Computed values

| formula | space group | method | volume per atom [Å³ per atom] | measured |
|---|---|---|---|---|
| Ni₂ZrAl | Fm-3m | B3LYP | 14.5 | - |
| praseodymium hexaboride (PrB₆) | Pm-3m | MS2 | 10.0 | volume 10.00 Å³/atom (diffraction) |
| A15 Mo₃Al | - | r2SCAN-L | 15.2 | - |
| praseodymium orthoaluminate (PrAlO₃) | R-3c | DFT-HSE06 | 10.7 | volume 10.78 Å³/atom (diffraction) |
| cubic perovskite rubidium calcium trifluoride | - | MS2 | 17.7 | volume 17.56 Å³/atom (diffraction) |
| half-Heusler ErPdBi | - | r2SCANh | 24.2 | - |
| LHO pyrochlore | - | AM05 | 14.0 | - |
| CsLu₇Se₁₁ | Cmce | DFT-PBEsol | 27.8 | volume 28.19 Å³/atom (293 K, diffraction) |
| LiBa4Ga5Se12 | P-421c | DFT-r2SCAN | 28.1 | volume 27.35 Å³/atom (93 K, diffraction) |
| rock salt thorium(IV) carbide | - | MS2 | 18.7 | - |
| alpha-sodium vanadium trioxide | C2/c | BLYP | 15.3 | NaVO3 (Cc): volume 13.74 Å³/atom (diffraction) |
| chalcopyrite silver aluminium diselenide | I-42d | r2SCAN+rVV10 | 24.3 | volume 23.83 Å³/atom (diffraction) |
| Mg₁₀Si₃O₁₄(OH)₄ | Pnn2 | DFT-PBE | 9.2 | volume 8.94 Å³/atom (diffraction) |
| DyGG garnet | - | r2SCAN+rVV10 | 11.4 | volume 11.65 Å³/atom (300 K, diffraction) |
| Eu₂ZnGe₂OS₆ | P-42₁m | vdW-DF3-opt2 | 22.1 | - |
| osmium digermanide (OsGe₂) | C2/m | r2SCAN-L | 15.9 | - |
| zinc-blende CuCl | F-43m | r2SCAN+D4 | 18.9 | volume 19.90 Å³/atom (diffraction) |
| Nb₅Ga₃ | I4/mcm | r2SCAN+D3 | 16.6 | volume 16.78 Å³/atom (diffraction) |
| caesium thiocyanate (CsSCN) | Pnma | vdW-DF-cx | 25.7 | volume 26.31 Å³/atom (diffraction) |
| Cs3Sb2I9 | P-3m1 | r2SCAN-L | 47.1 | volume 45.73 Å³/atom (diffraction) |
| half-Heusler titanium cobalt antimonide | - | vdW-DF2 | 18.3 | - |
| hcp elemental cadmium | P6₃/mmc | SCAN | 21.4 | volume 21.59 Å³/atom (diffraction) |
| willemite (zinc orthosilicate) | - | vdW-DF2 | 13.4 | volume 12.52 Å³/atom (diffraction) |
| stibiocolumbite (NbSbO₄) | - | DFT (LDA) | 13.0 | volume 13.47 Å³/atom (diffraction) |
| ScAg₂ | I4/mmm | revPBE | 19.6 | - |
| calomel (mercury monochloride) | - | LAK | 29.4 | volume 27.35 Å³/atom (diffraction) |
| Rh₂Si | Pnma | DFT-PBE | 13.4 | - |
| barium titanium germanate (Ba₂TiGe₂O₈) | Cmm2 | RPBE | 17.1 | volume 15.61 Å³/atom (diffraction) |
| Zr5Ge3 | P63/mcm | MS2 | 19.5 | - |
| KBiSe2 | R-3m | DFT-PBEsol | 29.8 | volume 30.22 Å³/atom (298 K, diffraction) |
| chalcopyrite silver selenogallate | I-42d | vdW-DF-cx | 24.6 | volume 24.42 Å³/atom (diffraction) |
| zinc blende copper monobromide | - | vdW-DF2 | 26.1 | volume 23.03 Å³/atom (diffraction) |